Computed values

At the hybrid DFT (HSE06) level, H2TeO4 (space group P2_1/c, no. 14) shows a calculated VBM–CBM gap of 3.69 eV. According to r²SCAN+U, LiVO2 (space group Cmcm, no. 63) has a max. atomic moment of 1.47 μB, a spontaneous magnetization of 0.00 T and a FM stabilisation energy against the most favourable competing order of -62 meV per magnetic atom. At the DFT (r2SCAN) level, NaBiCd2F8 (space group I4/mmm) shows a magnetic moment of 0.00 Bohr magnetons per atom. According to hybrid DFT (HSE06), SmBi3O4Cl4 (space group Pmm2, no. 25) (remark: 4f levels left out) has a calculated VBM–CBM gap of 3.79 eV. According to r²SCAN+U, CrVO3 (space group R32, no. 155) has a mass density of 5.04 g cm⁻³ and a formation energy with respect to competing phases of 3 meV atom⁻¹. According to DFT (r2SCAN), Li2MgTa2O7 (space group P-1) has a mass density of 6.05 g cm⁻³, a formation energy with respect to competing phases of 29 meV atom⁻¹ and an E_coh per atom of 6.31 eV/atom. At the DFT (r2SCAN) level, KIrSn4 (space group I4/mcm, no. 140) shows a rigidity modulus of 22 GPa and an E of 54 GPa. According to DD-r²SCANH with spin-orbit coupling, Na2UO4 (space group Cmmm, no. 65) has a DD-r2SCANH minimum direct gap minus fundamental gap of 0.00 eV. At the DFT (r2SCAN) level, CaLaCrO4 (space group Aem2, no. 39) shows a heat of formation of -3.16 eV/atom. At the r²SCAN linear response, Monte Carlo level, FeAuF6 (space group I4/m, no. 87) shows a linear-response Curie temperature TC of 760 K. At the DFT (r2SCAN) level, KPN2 (space group I-42d, no. 122) shows a magnetic moment of 0.00 Bohr magnetons per atom. At the DFT (r2SCAN) level, LuHS (space group P-6m2, no. 187) shows a mean atomic volume of 14.0 Å³ per atom. At the DFT (r2SCAN) level, AgSc2AsTe2 (space group P-3m1, no. 164) shows a mean atomic volume of 24.5 Å³ per atom. According to DFT (r2SCAN), LiPt3Al5Sn (space group P3m1, no. 156) has a top of the filled d band of -2.72 eV. When FeTaO4 (P42/mnm) is measured, the ordered moment is 2.96 μB (for Fe, 77 K). At the r²SCAN+U level, FeTaO4 (space group P-421m) shows a max. atomic moment of 4.00 μB, a spontaneous magnetization of 0.00 T and a FM stabilisation energy against the most favourable competing order of -95 meV per magnetic atom. At the DFT (r2SCAN) level, RbLi(NO3)2 (space group P1) shows a mean atomic volume of 14.7 Å³ per atom. When GaN (P63mc) is measured, the volume is 11.52 Å³/atom (diffraction). According to r²SCANh, cubic GaN has a mean atomic volume of 11.3 Å³ per atom. According to DFT (r2SCAN), GdNiBC (space group P4/nmm, no. 129) has a heat of formation of -0.54 eV/atom. At the DFT (r2SCAN) level, LuHfTaO6 (space group Pc) shows a mass density of 9.91 g cm⁻³ and an E_coh per atom of 7.54 eV/atom. Measurements on CsN3 (I4/mcm) find a formation enthalpy of -9.92 kJ/mol. At the r²SCAN+rVV10 level, CsN3 (space group R-3m, no. 166) shows a heat of formation of -0.20 eV/atom. At the DFT (r2SCAN) level, NbNi2Be3 (space group R3m, no. 160) shows a max. atomic moment of 0.37 μB, a spontaneous magnetization of 0.18 T, an abs(P(EF)) of 59 % and a FM stabilisation energy against the most favourable competing order of 8 meV per magnetic atom. At the DFT-PBE level, NiPd2Pt (space group I4/mmm, no. 139) shows a magnetic moment of 0.48 Bohr magnetons per atom. According to DFT (r2SCAN), Li3CrMnP2 (space group Pccm, no. 49) has a magnetic moment of 0.00 Bohr magnetons per atom. According to hybrid DFT (HSE06), Ca2BN2(N3) (space group R-3m, no. 166) has a magnetic moment of 0.00 Bohr magnetons per atom. According to DFT-PBEsol, Li2MnTeO6 (space group R-3, no. 148) has a mean atomic volume of 10.4 Å³ per atom. According to DFT-PBE, K4EuSi2Te6 (space group R3, no. 146) has a mean atomic volume of 37.8 Å³ per atom. According to r²SCAN+U, MnIn4Cr3O14 (space group R-3, no. 148) has a magnetic moment of 0.41 Bohr magnetons per atom. At the HSEsol level, RbGeCl3 (space group P2_1/m, no. 11) shows a magnetic moment of 0.00 Bohr magnetons per atom. According to HSE06+D3, Ag3HgAsO4 (space group P1, no. 1) has a heat of formation of -0.62 eV/atom. At the r²SCAN+U level, Fe4B6O13 (space group P1, no. 1) shows a mass density of 3.40 g cm⁻³ and a formation energy with respect to competing phases of 90 meV atom⁻¹. At the LDA against the same mixture level, LaWO3N (space group Cc, no. 9) (compare: mixture) shows a LDA energy relative to the mixture of competing phases of 82 meV atom⁻¹. At the r²SCAN+U level, KBaCo2O4 (space group P2_1, no. 4) shows a magnetic moment of 0.12 Bohr magnetons per atom.